Calculated properties

Bi3Te2S [P-3m1] was studied in vdW-DF-cx, where its formation energy per atom equals -0.24 eV atom⁻¹.
Ta6OsC3 [P63/mmc] was studied in GGA-PBE, where its formation energy per atom equals -0.52 eV atom⁻¹.
Measurements on Tl2Se (phase not stated) find a formation enthalpy of -22.12 kcal/mol (298 K). Tl2Se [P31m, no. 157] was studied in r2SCAN+rVV10, where its formation energy per atom equals -0.42 eV atom⁻¹.
Within HSEsol, ordered Y2GeBr0.5Cl1.5 [Pm, no. 6] is found to have an average volume per atom of 27.6 Å3/atom.
Within r2SCAN+rVV10, ThHf2Te6 [P-31m, no. 162] is found to have a magnetic moment of 0.00 Bohr magnetons per atom.
PbIn4Te3 [I4/mcm] was studied in GGA-PBE, where its theoretical density equals 6.81 g/cc, its formation energy ΔEcp relative to the most competing phases equals 34 meV atom⁻¹, its atomization energy per atom equals 2.67 eV atom⁻¹ and its density of states at the Fermi energy equals 0.058 per eV per atom.
Within r²SCAN, InAsO3 [R3m, no. 160] is found to have an average volume per atom of 15.6 Å3/atom.
Gd3C2Cl3 [P21/m, no. 11] was studied in GGA-PBE, where its formation energy per atom equals -1.41 eV atom⁻¹.
Within r2SCAN+D4, GePOBr7 [R3, no. 146] is found to have an average volume per atom of 34.3 Å3/atom.
Within LAK, Rb2Zn3SiP4 [C222, no. 21] is found to have a magnetic moment of 0.00 Bohr magnetons per atom.
Within HSEsol, Ag2PdBr6 [Pnnm, no. 58] is found to have a magnetic moment of 0.00 Bohr magnetons per atom.
Measurements on AgGaS2 (I-42d) find a band gap of 2.7 eV (77 K, photoluminescence excitation). chalcopyrite AgGaS2 [I-42d, no. 122] was studied in HSE06, where its calculated direct band gap equals 2.13 eV.
Within r²SCAN, K2TiP2 [I-42d, no. 122] is found to have a formation energy per atom of -0.70 eV atom⁻¹.
Within r²SCAN, BaRe2B6 [Immm, no. 71] is found to have an average volume per atom of 10.8 Å3/atom.
Within r2SCAN+U, Cr2TiNbO8 [Imm2, no. 44] (remark: the magnetic order is undecided) is found to have a site magnetic moment (max.) of 2.27 Bohr magnetons, a magnetic polarization J of 0.47 T and an energy gain of the FM state over the most stable alternative spin configuration of 3 meV per magnetic atom.
Zr3Ti2Sn3C [P63/mcm, no. 193] was studied in GGA-PBEsol, where its average volume per atom equals 18.2 Å3/atom.